Calculated properties

TiGeSi2O8 [Immm], neutral O vacancy (next to 2 Si and 1 Ti), 36-atom cell | DFT (r2SCAN) (remark: doubtful: the moment doesn't fit the electron count, so bands are partly filled on this k-mesh) | total magnetization of the cell 0.656 μ_B | highest spin magnetic moment among all atomic sites 0.572 μ_B
hexagonal Ge3Si3N8 [P-6], neutral Ge vacancy (VGe), periodic cell with 42 atoms | DFT-PBEsol (remark: doubtful) | total magnetization of the cell 4 μ_B | highest spin magnetic moment among all atomic sites 0.667 μ_B
orthorhombic Ga(001) surface [Cmce], 9.0-Å-thick slab | DFT-PBEsol | calculated band gap 0.00 eV [lab value: bulk Ga (Cmce): band gap 0 eV (a metal, no gap)]
Ti2NbAl5 [Pmm2], neutral Nb-on-Al antisite (site 2 of 5), 32-atom cell, from the pure elements | PET-MAD-S 1.6 (machine-learned potential) | E_form 0.99 eV
Hf3TiSe8, neutral Ti-on-Hf antisite in a sheet, 36-atom cell | DFT-PBE | thickness t measured between outermost atomic centres 3.183 Å | mean radial shift ⟨Δr⟩ of the defect's first neighbours (negative if inward) -0.080 Å | maximum host-atom displacement 0.082 Å
orthorhombic In4PAs3 [Pmm2] | DFT-PBEsol | volume 27.9 A^3/atom
orthorhombic SrCaIr2O6 [Amm2] | DFT-PBEsol (remark: doubtful: it includes the strain energy of another functional's geometry) | enthalpy of formation -1.76 eV atom⁻¹
orthorhombic MgAl2 [Cmmm], neutral Al vacancy (VAl) (site 3 of 3), periodic cell with 36 atoms | DFT (r2SCAN) | DOS within ~0.4 eV of EF 0.395 states/eV per atom
rhombohedral Zr2IrAuSn2(11-20) surface [R3m], 11.3-Å-thick slab | MACE-MPA-0 (machine-learned potential) | surface formation energy 1.35 J/m^2
NiSi, (001) film, about 8 Å thick | WC (remark: doubtful) | DOS within ~0.2 eV of EF 0.507 states/eV per atom
cubic Ag3TaSe4 [P-43m] | DFT-PBEsol | enthalpy of formation -0.37 eV atom⁻¹
monoclinic Pd3Ni3Ge2Si [Pm] | DFT (r2SCAN) | DOS within ~0.4 eV of EF 0.258 states/eV per atom
zinc-blende GaSb(110) surface [F-43m], 4.4-Å-thick slab | DFT-PBEsol | ionization energy 4.74 eV [lab value: ionisation energy 4.91 eV ((110) face)]
tetragonal Fe2CoNi [P4/mmm] | MACE-MPA-0 (machine-learned potential) | B0 156 GPa
CoNiSn4 [P4/mmm], Ag substituting for Ni, 1 in 4 | DFT-PBE | substitution energy 0.77 eV
rock-salt HfC [Fm-3m], (110) surface, 9.8 Å film | DFT-PBEsol | surface formation energy 3.91 J/m^2 [lab value: HfC (phase not stated): mean surface energy 1.825 J/m² (1773 K, multiphase equilibrium)]
MoSi2-type Hf2Cu [I4/mmm], neutral Hf-on-Cu antisite, 27-atom cell | DFT (r2SCAN) | DOS within ~0.4 eV of EF 0.765 states/eV per atom
monoclinic PdAuSn8 [C2], Bi on the Sn site (BiSn) (site 1 of 2), 1 of 24 replaced | DFT (r2SCAN) | DOS within ~0.4 eV of EF 0.371 states/eV per atom
trigonal SrBiSbO6 [P312] | WC | volume 15.6 A^3/atom
monoclinic Bi2Sb2Se3Te3 [Cm], freestanding sheet, layer count 1 | PBE+D3 (remark: doubtful) | ionization energy 5.58 eV
monoclinic Sn2SiGeO8 [Pm] | DFT-PBE | enthalpy of formation -1.76 eV atom⁻¹
L12 TiAl3 | EAM (force field) | volume 16.6 A^3/atom
2H-PbI2 [P-3m1], Ga substituting for Pb, under -0.75% of biaxial strain in the (0001) plane, 1 in 9 | DFT (r2SCAN) | total magnetization of the cell 1 μ_B | highest spin magnetic moment among all atomic sites 0.312 μ_B
tetragonal Ni2CuZn3(110) surface [P4/mmm], 3.8-Å-thick slab | MACE-MPA-0 (machine-learned potential) | surface formation energy 1.31 J/m^2